Simulation summary

AlPN2 [Pmma] by rev-vdW-DF2 → volume 11.8 Å³ per atom
HfTi5N6 (hafnium titanium nitride) [P2/m], -1.2% biaxial strain in the (001) plane by GFN1-xTB (tight binding) → volume 9.1 Å³ per atom
Nb-Ru compound NbRu2 [P6422], at 4.5 GPa by MACE-MPA-0 (machine-learned potential) → volume 15.1 Å³ per atom
TaSi3C2Ge2 [Cmm2], at 5 GPa by GFN1-xTB (tight binding) → volume 14.9 Å³ per atom
NiW [P4/mmm] by PBEsol → volume 13.0 Å³ per atom
α-Li3N, +1% biaxial strain in the (0001) plane by SevenNet-l3i5+D3(BJ) (machine-learned potential) → volume 10.8 Å³ per atom [observed: unstrained Li3N (P6/mmm): volume 11.36 Å³/atom (diffraction)]
TiNbO4 (titanium niobium oxide) [I-4m2] by MACE-MPA-0 (machine-learned potential) → volume 12.5 Å³ per atom
Sr2HfPbO6 [I4/m] by SCAN → volume 14.1 Å³ per atom
2H-SiC by PET-OMat-S (machine-learned potential) → volume 10.5 Å³ per atom [observed: volume 10.34 Å³/atom (diffraction)]
CSi7 [Amm2], +0.5% uniaxial strain along [010] by PET-OMat-S (machine-learned potential) → volume 17.6 Å³ per atom
Mg-Ag compound MgAg [Cmcm] by r2SCAN → volume 18.6 Å³ per atom [observed: MgAg (Pm-3m): volume 18.00 Å³/atom (diffraction)]
rock salt SrS, at 3 GPa by PBE → volume 26.3 Å³ per atom [observed: SrS (Fm-3m) at ambient pressure: volume 27.26 Å³/atom (diffraction)]
ordered Ta0.5Nb0.5N [P-6] by PET-OMat-S (machine-learned potential) → volume 11.7 Å³ per atom
SrSnO3 (strontium tin oxide) [Cmcm] by MACE-MPA-0 (machine-learned potential) → volume 13.8 Å³ per atom [observed: SrSnO3 (Pnma): volume 13.13 Å³/atom (diffraction)]
LaScB2O6 [R-3], +1.5% uniaxial strain along [11-20] by SCAN → volume 11.8 Å³ per atom
wurtzite AlSb by PBEsol → volume 29.2 Å³ per atom [observed: AlSb (F-43m): volume 28.86 Å³/atom (diffraction)]
rock-salt LaAs [Fm-3m], at 1 GPa by PBEsol → volume 28.2 Å³ per atom [observed: LaAs (Fm-3m) at ambient pressure: volume 28.72 Å³/atom (diffraction)]
BaMoP2O8 [C2/m], +2% uniaxial strain along [001] by PBEsol → volume 14.4 Å³ per atom [observed: unstrained BaMoP2O8 (C2/m): volume 14.06 Å³/atom (diffraction)]
ordered LiTa0.5Nb0.5O3 [R-3] by LDA → volume 10.3 Å³ per atom
Rh-Cu-Al compound RhCuAl2 [P4/mmm], -2% biaxial strain in the (001) plane by PET-OMAD-S (machine-learned potential) → volume 12.9 Å³ per atom
Zr2TiSnS8 (zirconium titanium tin sulfide) [C2/m] by LDA → volume 21.1 Å³ per atom
rock-salt NbC [Fm-3m], +0.75% biaxial strain in the (001) plane by MEAM (force field) → volume 12.0 Å³ per atom [observed: unstrained NbC (Fm-3m): volume 11.16 Å³/atom (diffraction)]
KBe2BO3F2 [R32] by PET-OMat-S (machine-learned potential) → volume 12.5 Å³ per atom [observed: volume 11.78 Å³/atom (diffraction)]
Ba2LaNbO6 (barium lanthanum niobium oxide) [C2/m] by vdW-DF-cx → volume 16.0 Å³ per atom [observed: volume 15.61 Å³/atom (300 K, diffraction)]